{"formula": "indium aluminum nitride (In3AlN4)", "sg": "Pm", "case": "+1% uniaxial strain along [100]", "xc": "GFN1-xTB (tight binding)", "ΔE vs. the undeformed cell [meV atom⁻¹]": 0.545, "σ_uniaxial (tensile > 0) [GPa]": 1.105}
{"formula": "iron nickel boride (FeNiB2)", "sg": "I-4m2", "xc": "PBE", "lattice constant a [Å]": 2.954, "unit-cell edge length c [Å]": 14.71, "theoretical density [g cm⁻³]": 7.045, "⟨dNN⟩ [Å]": 1.956}
{"formula": "MgBrI", "sg": "P3m1", "case": "+1.6% uniaxial strain along [11-20], other dimensions held", "xc": "PBE+D3(BJ)", "remark": "without LO-TO splitting", "maximum zone-center phonon frequency (no LO-TO splitting) [cm⁻¹]": 274}
{"formula": "SnSiO4", "sg": "Cmmm", "case": "-1.5% biaxial strain in the (001) plane", "xc": "rigid-ion Morse (force field)", "lowest ω_opt(Γ) (< 0 if imaginary) [cm⁻¹]": -229.5}
{"formula": "Ni2NCl", "sg": "P-4m2", "xc": "revTPSS", "remark": "doubtful: it includes the strain energy of another functional's geometry", "E_f [eV/atom]": 0.27}
{"formula": "TiSiO4", "sg": "Cmmm", "xc": "PBEsol", "V/N [Å³/atom]": 9.1}
{"formula": "Y2ScAlN4", "sg": "R3m", "case": "R3m order with 10% unlike pairs", "xc": "PBEsol", "V/N [Å³/atom]": 12.0}
{"formula": "cobalt nickel silicide (Co3NiSi8)", "sg": "Pm-3m", "xc": "PBE", "lattice constant a [Å]": 5.370, "theoretical density [g cm⁻³]": 4.936, "⟨dNN⟩ [Å]": 2.321, "shortest Co–X distance (X in the first shell) [Å]": 2.319, "largest Co–ligand distance in the first coordination shell [Å]": 2.319}
{"formula": "hafnium platinum sulfide (HfPtS4)", "sg": "P2/m", "case": "-1% biaxial strain in the (100) plane", "xc": "vdW-DF-C09", "V/N [Å³/atom]": 19.4}
{"formula": "M'-YTaO4", "sg": "P2/c", "xc": "PBE", "V/N [Å³/atom]": 12.6, "experimental value": "volume = 12.22 Å³/atom (diffraction)"}
{"formula": "intermetallic GaBi", "sg": "Pm-3m", "xc": "LDA", "density of states N(E) averaged over approximately EF ± 0.2 eV [states/eV per atom]": 0.548}
{"formula": "potassium copper oxide (KCu7O4)", "sg": "C2/m", "xc": "PBE+D3(BJ)", "remark": "doubtful: it includes the strain energy of another functional's geometry", "E_f [eV/atom]": -0.44}
{"formula": "ZrSiO4", "sg": "I-4m2", "xc": "LDA", "V/N [Å³/atom]": 11.1, "experimental value": "ZrSiO4 (I41/amd): volume = 10.86 Å³/atom (diffraction)"}
{"formula": "GeSi5", "sg": "I-4m2", "case": "-2.25% biaxial strain in the (001) plane", "xc": "PBE", "relative change in the (001) interplanar spacing [%]": 1.657}
{"formula": "Au4OS", "sg": "P-43m", "xc": "PBEsol+D3(BJ)", "remark": "without LO-TO splitting", "maximum zone-center phonon frequency (no LO-TO splitting) [cm⁻¹]": 590}
{"formula": "zinc indium sulfide (Zn2In2S5)", "case": "sheet, +2% biaxial strain in its plane", "xc": "PBE", "ΔE vs. the undeformed cell [meV atom⁻¹]": 4.727, "avg. in-plane σ2D (tension > 0) [N/m]": 2.878}
{"formula": "1T-FeI2", "xc": "LDA (VWN)", "density of states N(E) averaged over approximately EF ± 0.4 eV [states/eV per atom]": 1.193, "largest local magnetic moment (spin contribution) [μ_B]": 3.343, "experimental value": "ordered moment = 3.7 μB (for Fe)"}
{"formula": "InTe", "case": "sheet", "xc": "HSE06@PBE", "electron affinity [eV]": 3.51}
{"formula": "FeNi2", "sg": "Cmcm", "xc": "EAM (force field)", "GH [GPa]": 129.4, "modulus of elasticity (Hill average) [GPa]": 331.8, "highest Γ-point phonon frequency of the simulation cell [cm⁻¹]": 448.2, "relative energy vs. I4/mmm ordering [meV atom⁻¹]": 19.83, "polycrystalline Poisson's ratio ν (Hill average)": 0.282, "vL (polycrystal) [km/s]": 6.832}
{"formula": "Ge2SbGaS5", "sg": "P3m1", "xc": "rev-vdW-DF2", "remark": "doubtful: the gap is so narrow that the bands may be inverted", "conduction-band effective mass [m0]": 0.27}
{"formula": "tungsten molybdenum sulfide (WMo3S8)", "sg": "Imm2", "case": "+3% biaxial strain in the (010) plane", "xc": "r2SCAN+rVV10", "calculated energy gap [eV]": 0.52}
{"formula": "SnGeO4", "sg": "Pmn21", "case": "-0.8% biaxial strain in the (001) plane", "xc": "rigid-ion Morse (force field)", "ΔE vs. the undeformed cell [meV atom⁻¹]": 1.696, "average in-plane normal stress (+ tensile, − compressive) [GPa]": -3.235}
{"formula": "intermetallic MnFeCoSn", "sg": "F-43m", "case": "on the lattice of MnFeCoGa", "xc": "PBE", "net magnetic moment μ [μB/atom]": 1.01, "experimental value": "unstrained MnFeCoSn (alloy, F-43m): saturation moment per atom = 1.01 μB (SQUID magnetometry)"}
{"formula": "SbB3N4", "sg": "P-6m2", "xc": "revPBE", "calculated energy gap [eV]": 0.00}
{"formula": "W3S4Se2", "case": "sheet, +1.2% biaxial strain in its plane", "xc": "LDA", "remark": "doubtful", "valence band maximum below the vacuum level [eV]": 5.48}
{"formula": "Y3Ni2GeSi", "sg": "Pbcm", "xc": "PBE", "lattice constant a [Å]": 5.522, "lattice constant b [Å]": 7.789, "unit-cell edge length c [Å]": 12.59}
{"formula": "zinc-blende GaP", "sg": "F-43m", "xc": "MACE-MPA-0 (machine-learned potential)", "B0 [GPa]": 80, "experimental value": "bulk modulus = 88.7 GPa (zincblende)"}
{"formula": "hexagonal WC", "sg": "P-6m2", "case": "+3% biaxial strain in the (0001) plane", "xc": "r²SCAN", "V/N [Å³/atom]": 10.9, "experimental value": "unstrained WC (P-6m2): volume = 10.38 Å³/atom (300 K, diffraction)"}
{"formula": "InGa2NAs2", "sg": "P3m1", "xc": "PET-OMAD-S (machine-learned potential)", "C44 [GPa]": 30.43, "polycrystalline Poisson's ratio ν (Hill average)": 0.369, "estimated Vickers hardness (empirical correlation) [GPa]": 3.150}
{"formula": "MgZn5Se3Te3", "sg": "P3m1", "xc": "r2SCAN+rVV10", "directional harmonic mean hole mass ⟨1/mh*⟩⁻¹ [m0]": 0.325}
{"formula": "As2Te3", "case": "sheet", "xc": "HSE06@PBE", "valence band maximum below the vacuum level [eV]": 4.69}
{"formula": "intermetallic TiPt", "sg": "Pm-3m", "case": "on the lattice of HfPt", "xc": "PBE", "net magnetic moment μ [μB/atom]": 0.00}